DFT results

| formula | symmetry | theory | result | experimental value |
|---|---|---|---|---|
| BaSr2Ge3O9 | P-1, #2 | DFT (r2SCAN) | per-atom electron population of the occupied Ba(5p) states 5.9; band center ε_5p − E_VBM of occupied Ba states -10.39 eV; per-atom electron population of the occupied Ge(4s) states 0.5; band center ε_4s − E_VBM of occupied Ge states -6.74 eV; per-atom electron population of the occupied Ge(4p) states 1.0; band center ε_4p − E_VBM of occupied Ge states -3.62 eV | - |
| CuMgNiF6 | P42nm, #102 | r2SCAN+U | net magnetic moment μ 0.00 μB per atom | - |
| CaIrAl2 | Cmcm, #63 | DFT (r2SCAN) | volume 20.1 Å³ per atom | - |
| Fr3Cd2Cl7 | I4/mmm, #139 | hybrid DFT (HSE06) | calculated minimum direct energy gap 4.28 eV; calculated E_g^SOC 3.81 eV; calculated lowest direct bandgap including spin-orbit interaction 4.11 eV | - |
| LaHAt2 | P63/mmc, #194 | r2SCAN+rVV10 | m* of holes parallel to the (001) plane 1.2 mₑ; c-axis hole mass m_h,c 2.4 mₑ | - |
| CsKCd2Sb2 | P-3m1, #164 | r2SCAN+rVV10 | valence-band separation E_v1 − E_v2 0.00 eV | - |
| Lu2Ni3Si5 | Ibam, #72 | DFT (r2SCAN) | Lu 5d contribution to N(E_F) in states per eV per Lu atom 0.28; Lu 4f contribution to N(E_F) in states per eV per Lu atom 0.003; Ni 3d contribution to N(E_F) in states per eV per Ni atom 0.25; Si 3p contribution to N(E_F) in states per eV per Si atom 0.16 | - |
| La3TiSb5 | P63/mcm, #193 | r2SCAN+rVV10 | G-modulus 37.1 GPa; Young's modulus 93.6 GPa; ν 0.26; density 7.16 g cm⁻³; modulus of hydrostatic compression 65.2 GPa; universal elastic anisotropy index 0.05 | - |
| PuReB4 | Pbam | DFT (r2SCAN) | calculated E_g^SOC 0.00 eV | - |
| C9H11IO3 | P-1 | r2SCAN+rVV10 | E_f -0.28 eV/atom | - |
| MnPdZnGa | F-43m, #216 | DFT (r2SCAN) | volume-normalized absorption cross section of a small nanosphere in water (400–700 nm) 21 μm²/μm³; volume-normalized absorption cross section of a small nanosphere in water (700–1350 nm) 8.4 μm²/μm³ | - |
| Zr2Ni2Sn | Cmmm, #65 | DFT (r2SCAN) | density of states at the Fermi level 0.54 per eV per atom | - |
| MnFe3B4 | Pm, #6 | DFT (r2SCAN) | shortest B–B distance 1.78 Å; NN Fe–B separation 2.15 Å; NN Mn–B separation 2.16 Å | - |
| La7Ir3 | P63mc, #186 | DFT (r2SCAN) | bare Drude plasma energy 2.02 eV; lowest bare plasma energy over all polarisations 1.85 eV; lowest plasmon energy 10.98 eV; −ε′/ε″ (633 nm) 0.27; solar energy absorption of an opaque layer 40 %; luminous transmittance of a 10 nm thick film 29 % | - |
| 9R copper | - | DFT (r2SCAN) | volume 11.4 Å³ per atom | Cu (Fm-3m): volume = 11.79 Å³/atom (293 K, diffraction) |
| NpPuO4 | R-3m, #166 | r2SCAN+U | Np magnetic moment 2.67 Bohr magnetons; Pu magnetic moment 3.68 Bohr magnetons | - |